{"formula": "copper", "sg": "#225", "xc": "DFT-r2SCAN", "volume [Å³/atom]": 11, "expt.": "volume = 11.60 Å³/atom (diffraction)"}
{"formula": "scandium indium nitride ScInN2", "sg": "#123", "case": "external pressure of 12 GPa", "xc": "GW (G₀W₀@LDA)", "calculated band gap [eV]": 1.8}
{"formula": "calcium rhodium phosphide CaRh2P2", "sg": "#139", "xc": "PET-OMAD-S (machine-learned potential)", "volume [Å³/atom]": 15}
{"formula": "CdSnS2", "sg": "P-6m2", "xc": "DFT-PBEsol", "density of states within about 0.2 eV of the Fermi level [states/eV per atom]": 0.115, "shear modulus (Hill average) [GPa]": 9.88, "Young's modulus (Hill average) [GPa]": 27.93, "Poisson's ratio (Hill average)": 0.414}
{"formula": "intermetallic TiMo2Pt", "sg": "#131", "xc": "DFT-r2SCAN", "lattice constant a [Å]": 4.999, "lattice constant c [Å]": 4.982, "density [g/cm³]": 11.60, "mean distance to the nearest neighbour [Å]": 2.563}
{"formula": "6H-carborundum", "case": "-0.8% axial strain in the [0001] direction", "xc": "GFN1-xTB (tight binding)", "calculated smallest direct gap [eV]": 2.969, "expt.": "unstrained SiC (cubic, F-43m): smallest direct gap = 6.0 eV (300 K)"}
{"formula": "YGa2", "sg": "P6/mmm", "case": "on the lattice of YSi2", "xc": "DFT (LDA)", "calculated band gap [eV]": 0.0, "expt.": "unstrained YGa2 (C32, P6/mmm): band gap = 0 eV (a metal, no gap)"}
{"formula": "L12 lanthanum tristannide", "xc": "DFT-r2SCAN", "volume [Å³/atom]": 28, "expt.": "volume = 27.17 Å³/atom (diffraction)"}
{"formula": "L12 trititanium aluminide", "xc": "PET-OMAD-S (machine-learned potential)", "shear modulus (Hill average) [GPa]": 44.87, "Young's modulus (Hill average) [GPa]": 117.6, "highest zone-centre vibration of the computed cell [cm⁻¹]": 300.6, "energy of mixing from Al and Ti in the Fm-3m structure [meV/atom]": -303.1, "Poisson's ratio (Hill average)": 0.311, "longitudinal speed of sound in a polycrystal [km/s]": 6.097, "expt.": "Ti3Al (P63/mmc): shear modulus = 59 GPa, Poisson's ratio = 0.31 (polycrystal, 298 K); Ti3Al (α2, P63/mmc): Young's modulus = 146 GPa"}
{"formula": "rock-salt NaCl", "xc": "DFT-PBEsol", "remark": "doubtful; without LO-TO splitting", "highest zone-center phonon frequency [cm-1]": 174, "expt.": "NaCl (Fm-3m): highest zone-centre phonon = 164 cm⁻¹ (film, far-infrared transmission)"}
{"formula": "α-elemental tin", "sg": "#227", "case": "-1.5% (001) biaxial strain", "xc": "MACE-MPA-0 (machine-learned potential)", "lowest optical phonon at the zone centre (negative if imaginary) [cm⁻¹]": 156.8}
{"formula": "delafossite copper(I) gallium oxide", "xc": "LAK", "calculated band gap [eV]": 1.4, "expt.": "band gap = 2.55 eV (powder, optical absorption)"}
{"formula": "gallium aluminum antimonide GaAlSb2", "sg": "#166", "xc": "PET-OMAD-S (machine-learned potential)", "lowest optical phonon at the zone centre (negative if imaginary) [cm⁻¹]": 68.98}
{"formula": "CdCl2-type CdBr2", "sg": "R-3m", "case": "+4.5% uniaxial strain along [11-20]", "xc": "r²SCAN+D3(BJ)", "volume [Å³/atom]": 29}
{"formula": "LuNi2 Laves phase", "xc": "DFT-PBEsol", "volume [Å³/atom]": 14, "expt.": "volume = 14.81 Å³/atom (diffraction)"}
{"formula": "rock-salt magnesium selenide", "sg": "#225", "case": "sheared by +3.6% between the [110] and [001] axes", "xc": "SevenNet-l3i5 (machine-learned potential)", "energy relative to the unstrained cell [meV/atom]": 3.113, "shear stress [GPa]": 1.334}